Computed values

At the r2SCAN+rVV10 level, C4H8N2O5 in P21/c shows a volume of 8 Å³/atom. Experiment gives it a volume of 9.01 Å³/atom (100 K, diffraction). At the r2SCAN+rVV10 level, BiAu2Sr2 in #71 shows an absorption of a small sphere in water (400 to 700 nm) of 18 μm²/μm³ and an absorption of a small sphere in water (700 to 1350 nm) of 6.1 μm²/μm³. According to r2SCAN+rVV10, La4As3Te in #47 has an interband ε2 (3 eV) of 7.7 and an interband ε2 (5 eV) of 8.5. According to r2SCAN with spin–orbit coupling, Sr2SnSe4 in P21/c has a valence spin splitting of 0.00 meV, a valence spin splitting coefficient α of 0.00 eV Å, a conduction spin splitting of 0.00 meV and a conduction spin splitting coefficient α of 0.00 eV Å. According to r2SCAN meta-GGA, AlIrY2 in #11 has an elastic constant (C44) of 43.8 GPa, an elastic constant (C55) of 20.9 GPa, an elastic constant (C66) of 36.8 GPa, an elastic constant (C15) of -0.4 GPa, an elastic constant (C25) of 2.6 GPa and an elastic constant (C35) of 1.6 GPa. According to r2SCAN meta-GGA, AlPt5Sc4 in #123 (remark: metallic, and in good metals electrons carry most of the heat) has a bulk over shear modulus of 3.16, a longitudinal sound speed of 4.43 km/s, a transverse sound speed of 2.09 km/s, a mean sound speed of 2.35 km/s, a Debye temperature of 272 K and a minimum lattice thermal conductivity of 0.72 W/(m K). At the r2SCAN+rVV10 level, K2UO2I4 in C2/m shows an electron mass (along b) of 9.6 m_e and an electron mass (at 25° from [101]) of 49 m_e. At the r2SCAN meta-GGA level, sanmartinite (zinc tungstate) shows a mean Bader basin volume (Zn) of 8.7 Å³, a mean Bader basin volume (W) of 8.9 Å³ and a mean Bader basin volume (O) of 12.0 Å³. At the r2SCAN meta-GGA level, Sn6AuAg in #148 shows a nearest neighbours (Au–Sn) of 2.80 Å and a nearest neighbours (Ag–Sn) of 2.84 Å. According to r2SCAN meta-GGA, PdCa2Ge in #38 has an elastic constant (C44) of 25.9 GPa, an elastic constant (C55) of 19.2 GPa and an elastic constant (C66) of 11.9 GPa. At the r2SCAN meta-GGA level, ZnAuRhHf in #119 shows a nearest neighbours (Hf–Au) of 2.81 Å, a nearest neighbours (Hf–Rh) of 2.81 Å and a nearest neighbours (Rh–Zn) of 2.81 Å. According to r2SCAN meta-GGA, Zn4Au3CuCa2 in #115 has a formation energy of -0.5 eV/atom. At the r2SCAN meta-GGA level, Rb2MoO2F4 in Cmc21 shows a field gradient Vzz (Mo) of 12.6 ×10²¹ V/m², a field gradient's asymmetry (Mo) of 0.71, a quadrupole coupling size (Mo) of 6.73 MHz, a highest NQR line (Mo) of 1.87 MHz, a field gradient Vzz (O) of 5.77 ×10²¹ V/m² and a field gradient's asymmetry (O) of 0.30. At the r2SCAN meta-GGA level, AlCo2Mg2 in #71 shows a resistivity times mean free path along worst axis of 33.0 ×10⁻¹⁶ Ω m². According to r2SCAN+rVV10, Sr4LaTe5 in I4/mmm has a permittivity at 633 nm (ε1) of 4.9 and a permittivity at 633 nm (ε2) of 0.48. According to r2SCAN meta-GGA, Ga3Ag5Ca2 in #36 has a volume of 20 Å³/atom. According to r2SCAN+U, CrTlP2O7 in #14 has a formation energy of -2.3 eV/atom. At the r2SCAN+U level, AmFeSrKO6 in #216 shows a sizes of spin moments (with spin-orbit coupling, Fe) of 3.80 μB, a sizes of spin moments (with spin-orbit coupling, Am) of 3.30 μB and a net spin moment (with spin-orbit coupling) of 7.86 μB per formula unit. According to r2SCAN meta-GGA, ZnSnSi2O6 in C2/c has a nearest neighbours (Si–O) of 1.61 Å, a nearest neighbours (Zn–O) of 1.92 Å and a nearest neighbours (Sn–O) of 2.15 Å. According to r2SCAN meta-GGA, Ba3Bi2RuO9 in P-3c1 has a largest spin moment within a sphere of 1.63 μB and a best other order less best altermagnet of -7.1 meV per magnetic atom. At the r2SCAN shifted to the HSE06 gap level, ULi2GeSe4 in #10 shows a refractive index at long wavelengths of 2.84, an electronic permittivity of 8.09, a refractive index at 589 nm of 3.29, a birefringence at long wavelengths of 0.286, a birefringence at 589 nm of 0.969 and an onset of direct absorption at 1 per μm of 1.86 eV. At the r2SCAN meta-GGA level, Zn3Cu2Sc2 in #12 shows a shear modulus of 44.1 GPa, a Young's modulus of 115 GPa, a Poisson ratio of 0.31, a density of 6.24 g/cm³, a hydrostatic bulk modulus of 99.8 GPa and a universal anisotropy index of 0.62. According to r2SCAN meta-GGA, Tl2ZrAs2O8 in #147 has a hole mass (in the ab plane) of 2.9 m_e and a hole mass (along c) of 4.6 m_e. According to r2SCAN meta-GGA, Pt3Au in Pm-3m has a unscreened plasma energy of free electrons of 7.03 eV, a plasmonic quality −ε1/ε2 at 633 nm of 0.92, a sunlight absorbed by an opaque piece of 23 %, a daylight through a 10 nm film of 21 % and a mean interband ε2 from 800 to 2500 nm of 50. According to HSE06 hybrid DFT, Zn3Li4KF12 in #204 has a calculated band gap of 0.0 eV. At the r2SCAN meta-GGA level, BaGeMoO6 in #149 shows a nearest neighbours (Ge–O) of 1.90 Å, a nearest neighbours (Mo–O) of 1.92 Å and a nearest neighbours (Ba–O) of 2.71 Å. At the r2SCAN meta-GGA level, InZnPd6 in #123 shows a field gradient Vzz (Zn) of -0.35 ×10²¹ V/m², a field gradient's asymmetry (Zn) of 0.00, a quadrupole coupling size (Zn) of 1.02 MHz, a highest NQR line (Zn) of 0.306 MHz, a field gradient Vzz (In) of 1.12 ×10²¹ V/m² and a field gradient's asymmetry (In) of 0.00. According to r2SCAN meta-GGA, Pb4O8BP in #14 has a calculated least direct gap with spin-orbit coupling of 3.15 eV. At the r2SCAN meta-GGA level, Fe2VSc in #123 shows a mean spins with what they induce (V) of 1.78 μB and a mean spins with what they induce (Fe) of 1.8 μB. According to r2SCAN meta-GGA, FeRh2Si in #139 has a formation energy of -0.6 eV/atom. At the r2SCAN+rVV10 level, Bi2Ga2Ca in #166 shows a resistivity times mean free path along worst axis of 183 ×10⁻¹⁶ Ω m². According to r2SCAN meta-GGA, NbTiZr in #6 has a formation energy of 0.1 eV/atom.